Calculations on D022-ordered CrNi₃ (at p = 6 GPa) with PBEsol yield an atomic volume of 10.3 Å³ per atom. With PBE, we obtain for W₂CoC₂ [P4/mbm, #127] an atomic volume of 10.2 Å³ per atom. Calculations on Sc₂InGaN₄ [P2₁/m, #11] (-2.4% biaxial strain parallel to (001)) with r²SCAN yield an atomic volume of 10.8 Å³ per atom. Calculations on Sn3S5Se [P3m1] (-2.25% biaxial strain in the (0001) plane) with PBE+D3(BJ) yield an atomic volume of 22.4 Å³ per atom. With LDA, we obtain for ScAgC₂ [P4/nmm, #129] an atomic volume of 12.1 Å³ per atom. Calculations on Ga4P3As [P-4m2] (-2.4% biaxial strain in the (001) plane) with SevenNet-l3i5 (machine-learned potential) yield an atomic volume of 20.9 Å³ per atom. Calculations on TiS₂ [P3̄m1, #164] with LDA yield an atomic volume of 17.2 Å³ per atom. When TiS2 (P-3m1) is measured, the volume is 18.96 Å³/atom (diffraction). With PBE, we obtain for GeHf₅N₈ [Pm, #6] an atomic volume of 15.7 Å³ per atom. With PBEsol, we obtain for TiRuO₄ [P2₁/c, #14] an atomic volume of 9.5 Å³ per atom. Calculations on Cd₄ZnHgTe₆ [Pm, #6] with PBEsol yield an atomic volume of 33.3 Å³ per atom. Calculations on columbite CaNb₂O₆ (+1.5% biaxial strain parallel to (001)) with PET-MAD-S 1.6+D3(BJ) (machine-learned potential) yield an atomic volume of 12.6 Å³ per atom. Experiment gives unstrained CaNb2O6 (Pbcn) a volume of 12.41 Å³/atom (diffraction). With PBEsol, we obtain for In₃Al₃AsSb₅ [Pm, #6] an atomic volume of 30.7 Å³ per atom. With MACE-MPA-0+D3(BJ) (machine-learned potential), we obtain for KScSn₂O₆ [P4/mmm, #123] (at p = 4 GPa) an atomic volume of 12.6 Å³ per atom. Calculations on ScCo6AsP3 [P-6m2] with MACE-MPA-0 (machine-learned potential) yield an atomic volume of 11.9 Å³ per atom. Calculations on ZnTe (uniaxial [001] strain of -1.6%) with bond-order (force field) yield an atomic volume of 27.3 Å³ per atom. In the lab, unstrained ZnTe (F-43m) shows a volume of 28.22 Å³/atom (diffraction). Calculations on Li₇Mg [P6̄m2, #187] (+0.8% biaxial strain parallel to (0001)) with MACE-MPA-0 (machine-learned potential) yield an atomic volume of 20.3 Å³ per atom. Calculations on Cd7S2Se5 [R-3m] with MACE-MPA-0 (machine-learned potential) yield an atomic volume of 22.9 Å³ per atom. With PBEsol, we obtain for MgYGa [P6̄2m, #189] an atomic volume of 21.9 Å³ per atom. When it is measured, the volume is 22.47 Å³/atom (293 K, diffraction). With PET-MAD-S 1.6 (machine-learned potential), we obtain for LuGaO₃ [P6₃/mmc, #194] an atomic volume of 11.9 Å³ per atom. Calculations on Hf2GeSn [R3m] with PBEsol yield an atomic volume of 21.4 Å³ per atom. Calculations on W₃VS₅Se₃ [P3m1, #156] (+1% biaxial strain parallel to (0001)) with rev-vdW-DF2 yield an atomic volume of 19.0 Å³ per atom. With revPBE, we obtain for zinc-blende AlP an atomic volume of 21.2 Å³ per atom. With PET-OMat-S (machine-learned potential), we obtain for WRe3 [P4/mmm] an atomic volume of 15.4 Å³ per atom. With LDA, we obtain for cubic NaTaO3 [Pm-3m] an atomic volume of 12.1 Å³ per atom. In experiments on it, the volume is 12.15 Å³/atom (diffraction).